DFT results

trigonal Al2Si2Y (space group P-3m1) by r²SCAN -> magnetic moment 0.00 μB per atom
cubic antiperovskite Mg3NSb by r²SCAN -> formation energy -0.76 eV per atom
rhombohedral As2Ba3Mn2Te2 (space group R-3m) by HSE06 -> calculated band gap 1.28 eV
rhombohedral Bi3Co (space group R32) by r²SCAN+rVV10 (remark: the magnetic order is undecided) -> largest atomic moment 2.04 μB, magnetisation 0.19 T, size of the spin polarisation at Fermi level 16 %, lead of parallel spins over the best other order 0.0 meV per magnetic atom
tetragonal Sn5V16Zn3 (space group P4/mmm), double counting: fixed, bands: pbesol, kelvin: 600 by PBEsol+DMFT at 600 K with a fixed double counting, paramagnetic -> paramagnet's gap by DMFT 0.0 eV, mass enhancement by DMFT 1.43, electronic heat capacity coefficient γ by DMFT, per formula unit 78.4 mJ/(mol K²), paramagnet's largest lasting local moment along one axis by DMFT 0.43 μB, largest instantaneous local moment along one axis by DMFT 2.00 μB
MgBeSiO4 (space group Pc), (010) surface by r²SCAN -> ionization energy 7.10 eV
tetragonal MoNiO4 (space group I41md) by r²SCAN+U -> largest atomic moment 1.67 μB, magnetisation 0.36 T, lead of parallel spins over the best other order 1.3 meV per magnetic atom; vs measured: MoNiO4 (C2/m): ordered moment = 1.62 μB (for Ni, 1.5 K, neutron powder diffraction)
Cs8Na2Pb2(N3)S6 (space group P-1) by r²SCAN -> formation energy -0.96 eV per atom
monoclinic Cd5Cs4PdS8 (space group C2) by r²SCAN+rVV10 -> density 4.68 g/cm³, energy above competing phases 108 meV/atom, cohesive energy 3.09 eV/atom
triclinic Mo2NW (space group P-1) by r²SCAN -> density 12.48 g/cm³, energy above competing phases 81 meV/atom, cohesive energy 6.20 eV/atom, states at Fermi level 0.44 per eV per atom
monoclinic Ag2BGaO4 (space group P21/c) by r²SCAN -> density 6.65 g/cm³, energy above competing phases 63 meV/atom, cohesive energy 4.76 eV/atom
tetragonal C5FeTi4 (space group I4/m) by r²SCAN -> formation energy -0.60 eV per atom